Simulation summary

At the SevenNet-l3i5 (machine-learned potential) level, CaCuSn [P4/nmm, #129] shows a lowest Γ-point phonon frequency excluding acoustic modes (imaginary reported as negative) of 25.90 cm⁻¹.
According to MACE-MPA-0 (machine-learned potential), PbAl2Si2O8 [P-3] (remark: without LO-TO splitting) has a highest optical phonon frequency at Γ of 1132 cm⁻¹.
At the HSE06 hybrid DFT level, CsH₂RbSe₂ [Pm, #6] (remark: doubtful: it includes the strain energy of another functional's geometry) shows a ΔEf of -0.8 eV/atom.
At the vdW-DF level, Co6Zn3SnPb2 [Immm] shows a total magnetic moment per atom of 0.2 μB/atom.
According to GGA-PBEsol, AgAs₄Ba₂Li₃Sr₂ [Imm2, #44] has an average distance from Sr to its 12 nearest neighbors of 3.341 Å.
At the HSE06 hybrid DFT level, Al₃Cu₂Pd [P4/mmm, #123] shows a lowest Γ-point phonon frequency excluding acoustic modes (imaginary reported as negative) of 94.31 cm⁻¹.
According to HSE06 hybrid DFT, As₃BN₄ [P4̄3m, #215] (with the lattice vectors of In₃BN₄) has a calculated E_gap of 0.0 eV.
Experimentally, ScP (Fm-3m) has a = 5.312 Å (diffraction) and a density of 3.28 g/cm³ (X-ray). At the r2SCAN meta-GGA level, rock-salt scandium phosphide [Fm3̄m, #225] shows an a-axis length of 5.318 Å, a crystal density of 3.353 g/cm^3 and an average nearest-neighbor distance ⟨dNN⟩ of 2.659 Å.
According to r2SCAN meta-GGA, AgAuNi₄Pd₂Sn₄ [Immm, #71] has a crystal density of 9.546 g/cm^3, an average nearest-neighbor distance ⟨dNN⟩ of 2.622 Å, an a-axis length of 5.486 Å, a lattice parameter b of 8.445 Å, a cell parameter along the c axis of 9.216 Å and an average distance from Ag to its 6 nearest neighbors of 2.722 Å.
According to GGA-PBEsol, Cd₂S₃Se₃Zn₄ [P3m1, #156] has a lowest Γ-point phonon frequency excluding acoustic modes (imaginary reported as negative) of 27.27 cm⁻¹.
According to r2SCAN+D3(BJ)-ATM, BaLa₄O₁₀SrZn₂ [I422, #97] has an average volume per atom of 15 Å³ per atom.
According to PET-OMAD-S+D3(BJ) (machine-learned potential), MgZn2S2Se [I-4m2] has a G_Hill of 24.75 GPa, a VRH Young's modulus of 66.33 GPa, a c11 of 112.3 GPa, a c12 of 36.42 GPa, a c13 of 58.88 GPa and a c33 of 89.35 GPa.